First-principles data

We ran vdW-DF-cx on the copper gallium aluminum selenide Cu2GaAlSe4 (space group I-42m, tetragonal) and found that its lowest zone-center optical phonon frequency (negative if imaginary) is 44.55 cm⁻¹.

We ran r²SCAN on NbTa2C2 (space group R-3m) and found that its enthalpy of formation is -0.74 eV atom⁻¹.

When Cu2InScSe3S (space group P1, triclinic) is calculated with HSE12s, the theoretical lowest direct bandgap is 2.157 eV.

We ran PBEsol on Al2Ga3BP6 (space group Pmm2, orthorhombic) and found that its aggregate compressional wave velocity V_P is 7.015 km s⁻¹, its isotropic aggregate V_S is 4.026 km s⁻¹ and its Debye temperature from elastic constants is 502.2 K.

When CoW (space group Pm-3m) is calculated with WC (remark: not the ground state), the average DOS within approximately ±0.2 eV of the Fermi level is 1.817 states/eV per atom, the spin polarisation of the electronic states near the Fermi level is -38.33 % and the largest atomic spin magnetic moment is 1.345 μB.

When Mg3HfTi2Ir3Al3 (space group Imm2, orthorhombic) is calculated with r²SCAN (remark: doubtful), the m_h* (harmonic average over directions) is 0.745 m0.

In the lab, unstrained Ta2Ni (I4/mcm) shows a volume of 15.55 Å³/atom (diffraction). We ran r²SCAN+SOC on CuAl2-type Ta2Ni (space group I4/mcm) (+1.5% biaxial strain in the (001) plane) and found that its V/N is 15.7 Å^3/atom.

When GaAlS2Se (space group Cm) is calculated with LDA (remark: without LO-TO splitting), the highest phonon wavenumber at q = 0 (without LO–TO splitting) is 496 cm⁻¹.

When the yttrium copper tin sulfide YCuSnS3 (space group P21/m, monoclinic) is calculated with HSE06, the CBM effective mass is 0.78 m0.

We ran PET-MAD-S 1.6 (machine-learned potential) on Hf4RhZn intermetallic (space group P4/mmm, tetragonal) and found that its V/N is 19.1 Å^3/atom.

We ran PBEsol on the zinc indium gallium oxide Zn2InGa3O8 (space group R-3m, rhombohedral) and found that its theoretical lowest direct bandgap is 2.027 eV.

We ran HSE06 on layered perovskite Rb2MnF4 (remark: not the ground state) and found that its net spin moment is 0.71 Bohr magnetons per atom.